DFT results

Within DD-PBE0, AuKRbAs (space group P2$_1$/m, #11) (on the lattice of RbKAgAs) is found to have a computed E$_g$ of 1.7 eV.
Within r²SCAN, Cu$_3$AsTe$_2$Se$_2$ (space group C2, #5) is found to have a cell volume per atom of 24 Å³ per atom.
LuBiO3 (space group R-3) (at 4 GPa) was studied in GGA-PBEsol (remark: without LO-TO splitting), where its highest-frequency Γ mode without LO–TO splitting equals 567 1/cm.
Within GGA-PBEsol, CuPtSr$_2$P$_2$ (space group Amm2, #38) is found to have a cell volume per atom of 21 Å³ per atom.
double perovskite AlLiK$_2$H$_6$ was studied in DFT-LDA, where its cell volume per atom equals 11 Å³ per atom.
CuCo$_2$Y$_2$ (space group Immm, #71) (on the lattice of Y2Ir2Cu) was studied in HSE (remark: doubtful), where its frequency of the lowest Γ-point optical mode (negative values denote imaginary frequencies) equals -427.8 1/cm.
BeKAs (space group P$\bar{6}$m2, #187) (on the lattice of KBeP) was studied in GGA-PBEsol (remark: without LO-TO splitting), where its highest-frequency Γ mode without LO–TO splitting equals 638 1/cm.
Within HSE, ZrLiNaSe$_3$ (space group C2/m, #12) (+0.8% biaxial strain in the (001) plane) is found to have a computed E$_g$ of 1.9 eV.
GaCu$_3$Ti$_2$ (space group R$\bar{3}$m, #166) was studied in GGA-PBEsol, where its near-Fermi-level density of states (DOS, window half-width ≈ 0.2 eV) equals 0.736 states/eV per atom, its spin polarization near the Fermi level equals 11.72 %, its Hill-averaged shear modulus G$_H$ equals 77.80 GPa, its E$_{VRH}$ equals 198.6 GPa, its c$_{11}$ equals 253.0 GPa and its c$_{12}$ equals 96.99 GPa.
Al$_5$BN$_6$ (space group P31m, #157) (+1% uniaxial strain along [0001]) was studied in HSE, where its computed E$_g$^dir equals 5.993 eV.
HfTaSi (space group Ima2) (on the lattice of HfZrSi) was studied in GGA-PBEsol, where its computed E$_g$ equals 0.0 eV.
Ga$_3$RuAl$_2$ (space group R$\bar{3}$m, #166) was studied in r²SCAN, where its cell volume per atom equals 15 Å³ per atom.
Experimentally, NbNi2Sn (Fm-3m) has a volume of 14.74 Å³/atom (diffraction). NbNi2Sn (space group Fm-3m) was studied in PET-OMat-S (machine-learned potential), where its cell volume per atom equals 15 Å³ per atom.
BiSc$_2$NaO$_6$ (space group R3, #146) (at 16 GPa) was studied in r²SCAN (remark: without LO-TO splitting), where its highest-frequency Γ mode without LO–TO splitting equals 720 1/cm.
Within GGA-PBEsol, MgNi2AsP (space group Fmm2) is found to have a near-Fermi-level density of states (DOS, window half-width ≈ 0.4 eV) of 0.446 states/eV per atom and a frequency of the highest optical mode at Γ in the computed cell of 398.6 1/cm.
Within HSE, Cd$_2$SnSiBi$_4$ (space group I$\bar{4}$2m, #121) is found to have an enthalpy of formation of 0.1 eV atom⁻¹.